{"formula": "ScNb2In3 intermetallic", "sg": "Cmmm, No. 65", "xc": "PBEsol", "formation enthalpy [eV per atom]": -0.14}
{"formula": "WSe3O12", "sg": "C2, No. 5", "xc": "PBEsol", "remark": "doubtful: the gap is so narrow that the bands may be crossed or inverted", "computed lowest direct band-gap energy E_dir [eV]": 0.068}
{"formula": "BaCd2P2", "sg": "P-3m1", "case": "-1.5% biaxial strain in the (11-20) plane", "xc": "r²SCAN", "energy relative to the unstrained structure [meV atom⁻¹]": 4.525, "avg. in-plane stress (+ = tension) [GPa]": -1.849}
{"formula": "Ag4Fe2Sn2Se7S", "sg": "Pm, No. 6", "xc": "LDA", "magnetization M [μB per atom]": 0.00}
{"formula": "RuVCoGa intermetallic", "sg": "F-43m, No. 216", "xc": "r²SCAN", "magnetization M [μB per atom]": 0.25, "measured": "RuVCoGa (alloy, Pm-3m): saturation moment per atom = 0.21 μB (5 K, VSM magnetisation isotherm up to 40 kOe)"}
{"formula": "Pt4Mn3Fe intermetallic", "sg": "I4/mmm, No. 139", "xc": "PBEsol", "remark": "not the ground state", "bulk elastic modulus [GPa]": 170}
{"formula": "Zr5BSn3", "sg": "P63/mcm", "case": "+1% uniaxial strain along [1-100]", "xc": "r²SCAN", "cell length a [angstrom]": 8.611, "cell parameter along the c axis [angstrom]": 5.820, "ρ [g/cm3]": 7.360, "mean nearest-neighbour distance [angstrom]": 2.721, "d_min(Sn–first shell) [angstrom]": 2.967, "distance from Sn to its farthest first-shell neighbor [angstrom]": 3.727}
{"formula": "TiPtAl2 intermetallic", "sg": "P4/mmm, No. 123", "xc": "LDA", "remark": "doubtful: it includes the strain energy of another functional's geometry", "formation enthalpy [eV per atom]": -0.71}
{"formula": "magnesium molybdenum nitride MgMoN2", "sg": "P6_3/mmc, No. 194", "case": "ε_biax = -1.5% in the (0001) plane", "xc": "PBEsol", "total (electronic + ionic) dielectric constant": 14.7}
{"formula": "Y5NiS4", "sg": "I4/m", "xc": "r²SCAN", "minimum optical phonon frequency ω_min at the Γ point (imaginary modes negative) [cm-1]": 97.05}
{"formula": "Sr3Ge2O7", "sg": "I4/mmm, No. 139", "case": "ε_[110] = +1.5%, uniaxial", "xc": "r²SCAN", "electron effective mass [m₀]": 0.36}
{"formula": "PdSn3P4", "sg": "I-42m", "xc": "SevenNet-l3i5 (machine-learned potential)", "elastic tensor component C44 [GPa]": 7.05, "Poisson's ratio (Hill)": 0.431, "v_L (polycrystal) [km/s]": 3.788, "isotropic aggregate V_S [km/s]": 1.323, "θ_D from elastic constants [K]": 153.4}
{"formula": "tetragonal perovskite PbTiO3", "case": "under +0.75% shear between [110] and [001]", "xc": "PBEsol", "remark": "doubtful: it relaxed to a cell whose proportions differ from the given one's by over 8%", "electron effective mass [m₀]": 0.83}
{"formula": "cesium rubidium silver antimonide CsRbAgSb", "sg": "P2_1/m, No. 11", "xc": "HSE06", "computed bandgap [eV]": 1.75}
{"formula": "rubidium protactinium fluoride RbPaF6", "sg": "Cmme, No. 67", "case": "P = 7.5 GPa", "xc": "PET-MAD-S 1.6+D3(BJ) (machine-learned potential)", "V/N [Å³ per atom]": 14.7, "measured": "RbPaF6 (Cmme) at ambient pressure: volume = 17.73 Å³/atom (diffraction)"}
{"formula": "γ-GeTe", "case": "P = 1 GPa", "xc": "LDA", "mean density of states in a window of roughly ±0.4 eV centred on E_F [states/eV per atom]": 0.186}